First-principles data

PBEsol predicts that ZnAgGe (space group F-43m) has a volume per atom of 18 Å^3/atom. LDA gives Rh2LaSi2N (space group I4/mmm) a volume per atom of 15 Å^3/atom. rVV10 gives GaAl3SeTe5 (space group Pm) a volume per atom of 30 Å^3/atom. LDA predicts that InGeO3 (space group P-31m) has a volume per atom of 14 Å^3/atom. r²SCAN gives WPtCaO6 (space group P312) a volume per atom of 13 Å^3/atom. PET-MAD-S 1.6 (machine-learned potential) predicts that TaAg2Cu3 (space group P4mm) (at 4 GPa) has a volume per atom of 14 Å^3/atom. HSEsol predicts that SnCd3Se4 (space group I-42m) (-1% uniaxial deformation along [100]) has a volume per atom of 30 Å^3/atom. HSE06 predicts that In4Ga2P3As3 (space group P3m1) (at 4 GPa) has a volume per atom of 24 Å^3/atom. BLYP gives CrTi4 (space group I4/m) a volume per atom of 17 Å^3/atom. r2SCAN+D3(BJ) gives Ru3WC4 (space group R3m) a volume per atom of 12 Å^3/atom. GFN1-xTB (tight binding) gives AlGa3P2As2 (space group R3m) a volume per atom of 23 Å^3/atom. HSE06 gives PtLaGe2As (space group I4mm) a volume per atom of 20 Å^3/atom. r²SCAN predicts that Hf2TaC2N (space group I4mm) has a volume per atom of 12 Å^3/atom. PET-OMat-S (machine-learned potential) predicts that Al5Hf (space group Cmmm) (+2% uniaxial deformation along [001]) has a volume per atom of 17 Å^3/atom. LDA predicts that In2PTe (space group P4/mmm) has a volume per atom of 24 Å^3/atom. PBEsol gives SnGe7Si4 (space group P1) ((001) in-plane biaxial strain of -1.6%) a volume per atom of 22 Å^3/atom. SevenNet-l3i5 (machine-learned potential) predicts that Ga2In3P2Sb3 (space group R3m) (-1% uniaxial deformation along [0001]) has a volume per atom of 30 Å^3/atom. HSE06 gives stannite-type CZGS (+1.6% uniaxial deformation along [001]) a volume per atom of 19 Å^3/atom. HSE06 predicts that TiSc2S4 (space group Cmmm) has a volume per atom of 19 Å^3/atom. HSE06 predicts that SnGa2Zn2 (space group P-3m1) (remark: doubtful: it relaxed to a cell whose proportions differ from the given one's by over 8%) has a volume per atom of 20 Å^3/atom. PBEsol predicts that AlGaP2 (space group P-4m2) ((001) in-plane biaxial strain of +0.5%) has a volume per atom of 20 Å^3/atom. MEAM (force field) predicts that Si5C (space group I-4m2) (at a pressure of 5 GPa) has a volume per atom of 16 Å^3/atom. PBEsol predicts that MgKP (space group P4/nmm) has a volume per atom of 25 Å^3/atom. r2SCAN-L gives scandium disilicide (space group P6/mmm) a volume per atom of 17 Å^3/atom. As measured, ScSi2 (P6/mmm) has a volume of 15.02 Å³/atom (diffraction).